Simulation summary

1. LaCuNCl [R3m], (11-20) surface, 8.0 Å film: PBE ionization energy 3.54 eV
2. (11-20) CuPt-ordered Ga2AsSb surface [R3m, rhombohedral], 6.3 Å film: r2SCAN (remark: doubtful: it includes the strain energy of another functional's geometry) surface energy 0.61 J/m2
3. (111) Cu3Au-type TiPt3 surface, 6.8 Å film: PBEsol work function 5.28 eV; vs expt.: work function 5.02 eV (single crystal, (111) face, ultraviolet photoelectron spectroscopy)
4. nickel silicide NiSi2 [Fm-3m, cubic], (111) facet, 12.6 Å film: r2SCAN (remark: doubtful: it includes the strain energy of another functional's geometry) surface energy 1.13 J/m2
5. Hf2CN [P-3m1, trigonal], neutral C-on-N antisite (C_N), 36-atom cell: SCAN density of states within about 0.4 eV of the Fermi level 0.275 states/eV per atom
6. titanium tungsten oxide TiWO5 [Pmn2_1, orthorhombic]: r2SCAN lattice constant a 3.775 Å, lattice constant b 3.895 Å, lattice constant c 12.53 Å
7. Sn2S3Se [Imm2, orthorhombic], substitutional I impurity at the Se site (I_Se), 1 in 4: LDA (remark: doubtful: it includes the strain energy of another functional's geometry) substitution energy -0.28 eV
8. AlIn2GaO6 [R3]: HSE06 calculated band gap 3.75 eV